WGe2 (space group I4/mmm) | DFT (PBEsol) | volume 14.9 Å³ per atom
vanadium(II) chloride (space group C2/m), -2% (001) biaxial strain | PBE+D3(BJ) | longest distance from V to its first shell of neighbours 2.444 Å | strain normal to the (001) plane 1.559 %
Sr3CaPtO6 (space group R-3c) | MACE-MPA-0 (machine-learned potential) | bulk modulus 99 GPa
HfSnSi2O8 (space group I-4m2), under biaxial strain of +3% in the (110) plane, other dimensions fixed | DFT (PBE) | mean distance to the nearest neighbour 1.760 Å | shortest distance from Sn to its first shell of neighbours 2.184 Å | longest distance from Sn to its first shell of neighbours 2.352 Å
zirconium diselenide (space group P42/nmc) | HSE06@PBE | theoretical band gap 1.42 eV [measured: ZrSe2 (C6 (CdI2 type), P-3m1): optical gap = 1.2 eV (298 K)]
Ga4Al3As6P (space group I-4m2) | DFT (PBEsol) | hole mass (harmonic mean over directions) 0.169 m_e
PbBi (space group P4/mmm), -3% (110) biaxial strain | SCAN | density of states within about 0.2 eV of the Fermi level 0.507 states/eV per atom | mean Fermi velocity 10.84 10⁵ m/s
AuAlH4 (space group Cmmm) | rev-vdW-DF2 | volume 11.1 Å³ per atom
Ti2NbVN4 (space group C2/m) | PET-MAD-S 1.6 (machine-learned potential) | volume 9.6 Å³ per atom
GaAlNAs (space group P3m1), under biaxial strain of -3% in the (0001) plane, other dimensions fixed | DFT-LDA | energy relative to the unstrained cell 21.66 meV/atom | mean in-plane stress, positive in tension -7.635 GPa
h-BN (space group P63/mmc), at 1.5 GPa | DFT (PBE) | mean electron effective mass 0.47 electron masses
In3AlNAs3 (space group P3m1) | PET-MAD-S 1.6 (machine-learned potential) | lowest optical phonon at the zone centre (negative if imaginary) 37.19 cm⁻¹
pentaniobium trisilicide (space group I4/mcm), same cell size and shape as Nb5Ge3 | DFT (PBE) | mean distance to the nearest neighbour 2.610 Å | mean distance from the Si site to its first shell of neighbours 2.706 Å
wurtzite CdTe (space group P63mc), +0.5% uniaxial strain along [1-100] | DFT (PBE) | energy relative to the unstrained cell 0.108 meV/atom | uniaxial stress, positive in tension 0.190 GPa
NbMoS4, ultrathin sheet | DFT-LDA | density of states within about 0.2 eV of the Fermi level 0.482 states/eV per atom
AlP2N3 (space group P3m1), same cell size and shape as AlB2N3 | DFT-LDA | density of states within about 0.4 eV of the Fermi level 0.153 states/eV per atom
tungsten dioxide (space group P3221), pressure: 9 GPa | DFT (PBE) | volume 11.5 Å³ per atom [measured: WO2 (P21/c) at ambient pressure: volume = 11.09 Å³/atom (diffraction)]
phosphorus pentaselenide (space group Fdd2), +1.2% (100) biaxial strain | DFT (PBEsol) | volume 28.4 Å³ per atom [measured: unstrained P2Se5 (P21/c): volume = 26.97 Å³/atom (295 K, diffraction)]
Bi4Te3SSe2 (space group Pm), -3% axial strain in the [001] direction | PBE+D3(BJ) | energy relative to the unstrained cell 2.845 meV/atom | uniaxial stress, positive in tension -0.994 GPa
LaCuAl3 (space group I4mm), same cell size and shape as LaAuAl3 | AM05 | density of states within about 0.2 eV of the Fermi level 0.289 states/eV per atom
SiGe (space group I-4m2) | DFT-LDA | formation energy 0.30 eV per atom
Mn3Pd (space group Pmm2) | DFT (PBE) | density of states within about 0.2 eV of the Fermi level 1.249 states/eV per atom | mean Fermi velocity 2.288 10⁵ m/s
Cu6Sn5 (space group C2/c), -1.5% (001) biaxial strain | DFT-LDA | volume 16.5 Å³ per atom [measured: unstrained Cu6Sn5 (C2/c): volume = 17.78 Å³/atom (diffraction)]
zirconium silicon sulfide (space group P4/nmm), under biaxial strain of +1% in the (001) plane, other dimensions fixed | DFT-LDA (remark: without LO-TO splitting) | highest zone-center phonon frequency 347 cm⁻¹ [measured: unstrained ZrSiS (tetragonal PbFCl-type, P4/nmm): highest zone-centre phonon = 347 cm⁻¹ (single crystal, 300 K, Raman spectroscopy)]